Computed values

Compound & Symmetry & Case & Theory & Remark & Result & observed \\
\hline
Co2Pd & P-3m1 & - & PBEsol & - & density of states within about 0.2 eV of the Fermi energy 0.885 states/eV per atom; average Fermi velocity 3.651 10⁵ m/s; near-E$_{F}$ spin polarization -62.30 %; highest spin moment of any atom 1.789 μB & - \\
NbTlC$_{2}$ & No. 186 & - & WC & - & computed energy band gap 0.22 eV & - \\
MnFe4B2P & I4/mcm & -4.5% biaxial strain in the (100) plane & PBEsol & - & volume per atom 8.9 Å3/atom & - \\
Cu$_{2}$AgPt & No. 3 & - & EAM (force field) & - & isotropic shear modulus μ (Hill approximation) 44.89 GPa; Young's modulus E in the Hill approximation 121.0 GPa; Poisson's ratio (Hill) 0.348; longitudinal acoustic velocity (polycrystalline average) 3.834 km/s; v$_{t}$ (polycrystal) 1.852 km/s; elastic Debye temperature θ$_{D}$ 259.4 K & - \\
hafnium zirconate (HfZrO$_{4}$) & No. 166 & - & MACE-MPA-0 (machine-learned potential) & - & formation energy from the elements -3.56 eV atom⁻¹ & - \\
Zn$_{5}$S$_{3}$Se$_{2}$ & No. 160 & [1$\bar{1}$00] axis strained uniaxially by +1% & PBE & - & E$_{strain}$ 0.555 meV per atom; σ$_{uniaxial}$ (tensile > 0) 0.815 GPa & - \\
nickeline (NiAs) & P63/mmc & - & PBEsol & without LO-TO splitting & top zone-centre optical mode 297 cm⁻¹ & - \\
FeCu & No. 187 & - & SCAN & - & density of states within about 0.2 eV of the Fermi energy 0.610 states/eV per atom; average Fermi velocity 4.618 10⁵ m/s; near-E$_{F}$ spin polarization -51.26 %; highest spin moment of any atom 2.768 μB & Fe0.5Cu0.5 (alloy, Fm-3m): ordered moment = 2.35 μB (for Fe, low-temperature saturation magnetization) \\
ReMo$_{3}$S$_{8}$ & No. 187 & +1.5% equibiaxial strain in (0001) & PBE+D3(BJ) & - & perpendicular strain ε$_{⊥}$ along the (0001) normal -0.634 % & - \\
HfScC$_{2}$ & No. 166 & - & SevenNet-0 (machine-learned potential) & without LO-TO splitting & top zone-centre optical mode 749 cm⁻¹ & - \\
rutile TiO2 & P42/mnm & - & PBEsol & doubtful: it includes the strain energy of another functional's geometry & formation energy from the elements -3.09 eV atom⁻¹ & formation enthalpy = -912 kJ/mol, or -3.15 eV/atom (rutile, 298 K) \\
ScGe$_{2}$SbTe$_{5}$ & No. 156 & -1% equibiaxial strain in (0001) & rev-vdW-DF2 & - & direction-averaged hole mass m$_{h}$ (harmonic mean) 0.128 m_e; E$_{strain}$ 1.593 meV per atom; ⟨σ$_{∥}$⟩ (tension positive) -0.854 GPa & - \\
Fe$_{6}$CoPt & No. 166 & - & PET-OMat-S (machine-learned potential) & - & formation energy from the elements -0.06 eV atom⁻¹ & - \\
Sr2SnHfO6 & P4/mmm & - & MACE-MPA-0 (machine-learned potential) & - & volume per atom 14.0 Å3/atom & - \\
Bi$_{4}$PO$_{4}$I & No. 12 & -1% equibiaxial strain in (010) & SevenNet-l3i5 (machine-learned potential) & - & E$_{strain}$ 1.105 meV per atom; ⟨σ$_{∥}$⟩ (tension positive) -0.878 GPa & - \\
Mo$_{3}$NaO$_{9}$ & No. 191 & - & PBEsol & - & volume per atom 13.8 Å3/atom & - \\
SnGe & No. 166 & [11$\bar{2}$0] axis strained uniaxially by +2.25% & PBE+SOC & - & density of states within about 0.2 eV of the Fermi energy 0.049 states/eV per atom & - \\
WTi$_{2}$Ta$_{3}$N$_{6}$ & No. 143 & -1.2% equibiaxial strain in (0001) & PBE & - & lattice constant a 5.112 Å; unit cell dimension c 5.783 Å; D$_{calc}$ 11.50 g/cm³; average nearest-neighbor distance ⟨d$_{NN}$⟩ 2.034 Å; minimum first-shell distance around Ta 2.135 Å; maximum first-shell bond length around tantalum 2.160 Å & - \\
InB7P8 & P-6m2 & - & GFN1-xTB (tight binding) & - & volume per atom 17.3 Å3/atom & - \\
NbHf$_{2}$Sr$_{3}$O$_{9}$ & No. 164 & - & SevenNet-0 (machine-learned potential) & - & stiffness matrix element C44 88.46 GPa; Poisson's ratio (Hill) 0.300; longitudinal acoustic velocity (polycrystalline average) 6.132 km/s; v$_{t}$ (polycrystal) 3.278 km/s; elastic Debye temperature θ$_{D}$ 451.9 K & - \\
GeSi$_{2}$ & No. 8 & [010] axis strained uniaxially by -2% & r2SCAN+rVV10 & - & computed smallest direct gap 0.750 eV & - \\
Ni$_{3}$Pt$_{3}$FeMn & No. 99 & - & SevenNet-l3i5 (machine-learned potential) & - & volume per atom 13.2 Å3/atom & - \\
TaSc & No. 123 & - & PW91 & - & density of states within about 0.2 eV of the Fermi energy 1.273 states/eV per atom & - \\
TiZrMn$_{2}$O$_{6}$ & No. 146 & - & PBEsol & - & net spin moment 0.00 μB/atom & - \\
SnPtS4 & P2/m & - & PET-MAD-S 1.6+D3(BJ) (machine-learned potential) & - & compression modulus 46 GPa & - \\
MgGe$_{2}$TiO$_{5}$ & No. 156 & keeping the MgGe$_{2}$HfO$_{5}$ lattice & r2SCAN+rVV10 & - & computed smallest direct gap 0.225 eV & - \\
Sc$_{2}$GeSiO$_{7}$ & No. 8 & +2.4% equibiaxial strain in (010) & PBE & - & computed energy band gap 4.21 eV & - \\
ZnPbS$_{2}$ & No. 166 & - & PBEsol+D3(BJ) & - & computed energy band gap 0.00 eV & - \\
Hf$_{3}$SrBa$_{2}$O$_{9}$ & No. 123 & - & HSE06 & - & computed smallest direct gap 5.419 eV & - \\
Ge$_{4}$Si & No. 74 & -3% equibiaxial strain in (001) & PBEsol & doubtful: the gap is so narrow that the bands may be crossed or inverted & computed energy band gap 0.09 eV & unstrained Ge0.8Si0.2 (alloy, Fd-3m): band gap = 0.86 eV (single crystal) \\
Ti$_{2}$HfSr$_{3}$O$_{9}$ & No. 123 & +1.6% equibiaxial strain in (110) & MACE-MPA-0+D3(BJ) (machine-learned potential) & - & E$_{strain}$ 6.896 meV per atom; ⟨σ$_{∥}$⟩ (tension positive) 5.283 GPa & - \\
W$_{2}$SeTe$_{3}$ & No. 164 & P$\bar{3}$m1 ordering, 20% unlike pairs & PBE+D3(BJ) & - & formation energy from the elements -0.17 eV atom⁻¹ & - \\